Within PW91, Sc₂InN₃ (P3̄m1) (remark: doubtful: it includes the strain energy of another functional's geometry) is found to have a total energy with respect to the C2/m configuration with 44% unlike-atom pairs of -4.940 meV per atom.

Within PET-OMat-S (machine-learned potential), Sn₅Si₆ (C2/c) (at 6 GPa) is found to have a mean atomic volume of 20.5 A^3/atom.

Within PET-OMAD-S (machine-learned potential), Ta₃W₂Pt₅ (P4/mmm) (-1.5% biaxial strain in the (001) plane) is found to have a mean atomic volume of 15.2 A^3/atom.

Ni₃Zn₃GaPb (Amm2) was studied in PET-OMat-S (machine-learned potential), where its formation energy per atom equals 0.04 eV/atom.

Within GGA-PBEsol, La₂ScInO₆ (Fm3̄m) (on the lattice of La2ScTiO6) is found to have a mean distance to the closest neighbouring atom of 2.130 Å and a ⟨d_NN⟩ (In site, 6-fold coordination) of 2.014 Å.

Within GGA-PBEsol, LiNbO3-type TiFeO₃ is found to have a maximum site-projected spin moment of 3.372 Bohr magnetons. As measured, TiFeO3 (ilmenite, R-3) has an ordered moment of 4 μB (for Fe).

A nanosheet of HfVSe₄ (+2% biaxial strain in its plane) was studied in GGA-PBEsol, where its total magnetic moment per atom equals 0.18 μB per atom.

Within PBE+U, Gd₂CuHgAl₆ (P4mm) is found to have a formation energy per atom of -0.36 eV/atom.

A nanosheet of TaSe₂ (-1% biaxial strain in its plane) was studied in PET-OMat-S (machine-learned potential), where its lowest optical phonon frequency at Γ (imaginary shown as negative) equals 137.0 1/cm.

Ta₄Ge₃C (P4̄3m) was studied in PET-MAD-S 1.6 (machine-learned potential), where its lowest optical phonon frequency at Γ (imaginary shown as negative) equals -25.41 1/cm.

TaHfSe₄ (P2/m) was studied in PBE+D3(BJ), where its theoretical E_gap equals 0.00 eV.

Within GGA-PBE, Nb₂ZrC (P6₃/mmc) is found to have a mean atomic volume of 16.4 A^3/atom.

Within r2SCAN+rVV10, orthorhombic TiNiSi (Pnma) (+3% biaxial strain in the (001) plane) is found to have an electronic DOS in a window of about ±0.4 eV centered on the Fermi energy of 0.529 states/eV per atom.

YPb₂TaO₆ (Amm2) (+3% uniaxial strain along [010]) was studied in PBE0, where its theoretical E_gap equals 4.58 eV.

Within GGA-PBEsol, ZrNb₃Si₄ (Pmm2) is found to have a formation energy per atom of -0.45 eV/atom.

rhombohedral Al4C3 (R-3m) (+3% biaxial strain in the (0001) plane, other dimensions held) was studied in CHGNet 0.3.0 (machine-learned potential) (remark: without LO-TO splitting), where its highest optical phonon frequency at Γ equals 679 1/cm. Experiment gives unstrained Al4C3 (R-3m) a highest zone-centre phonon of 864.4 cm⁻¹ (powder, Raman).

A nanosheet of CuF₂ was studied in BLYP, where its electron affinity χ equals 7.02 eV.

Within PET-OMat-S (machine-learned potential), CoAu2Cu3 (P2/m) (+1% biaxial strain in the (001) plane) is found to have a strain energy of 1.954 meV per atom and a mean biaxial stress (tension positive) of 2.200 GPa.

Ta₄Al₃Ru (Im3̄m) was studied in r²SCAN (remark: doubtful: the cell is unstable against strain in DFT), where its C11 equals 115.5 GPa, its C12 equals 224.6 GPa and its C44 equals 39.98 GPa.

Within DFT-LDA, HfS2 (I-42d) is found to have a transverse sound velocity v_t of the polycrystalline aggregate of 1.272 km/s and an elastic Debye temperature θ_D of 144.3 K.

Within GGA-PBE, SnHg₂Se₂Te (Immm) is found to have an electronic DOS in a window of about ±0.2 eV centered on the Fermi energy of 0.287 states/eV per atom.

VMnNiSi (F4̄3m) (at 16 GPa) was studied in GGA-PBE, where its total magnetic moment per atom equals 0.41 μB per atom.

Li2SbNbO6 (R-3) was studied in GGA-PBE, where its theoretical E_gap equals 2.88 eV.

In₃Al₃P₂Sb₄ (P3m1) (at 1 GPa) was studied in r²SCAN, where its ΔV/V_0 equals -1.724 %.

SrAg₂ZrSn₂ (R3m) (-0.8% biaxial strain in the (0001) plane) was studied in GGA-PBEsol, where its theoretical E_gap equals 0.00 eV.

PbGeAs₂ (P3m1) was studied in GGA-PBE (remark: doubtful: it includes the strain energy of another functional's geometry), where its formation energy per atom equals 0.06 eV/atom.

Within GGA-PBE, YTiZr₂ (P3m1) is found to have a density of 5.588 g/cm^3, a mean distance to the closest neighbouring atom of 3.080 Å, a cell length a of 3.256 Å, a lattice constant c of 31.00 Å and a ⟨d_NN⟩ (Ti site, 12-fold coordination) of 3.130 Å.

Within r²SCAN, LiMnNBr (P6̄m2) (at 4 GPa) is found to have an electronic DOS in a window of about ±0.2 eV centered on the Fermi energy of 0.294 states/eV per atom, an electron spin polarization in an energy window around E_F of -20.70 % and a maximum site-projected spin moment of 4.018 Bohr magnetons.

Within GFN1-xTB (tight binding), anatase TiO₂ (I4₁/amd) is found to have a mean atomic volume of 10.2 A^3/atom. Experimentally, it has a volume of 11.36 Å³/atom (diffraction).

Within DFT-LDA, Nb₃W₃Co₆Ni (Cm) is found to have an electronic DOS in a window of about ±0.4 eV centered on the Fermi energy of 1.127 states/eV per atom.

Within GGA-PBE, FePt (Pm3̄m) (remark: not the ground state) is found to have a total magnetic moment per atom of 1.70 μB per atom. As measured, FePt (P4/mmm) has a net moment of 1.7 μB/atom.

Sr₅Mn₂InO₁₀ (I4/mmm) was studied in PBE+U, where its mean atomic volume equals 14.3 A^3/atom.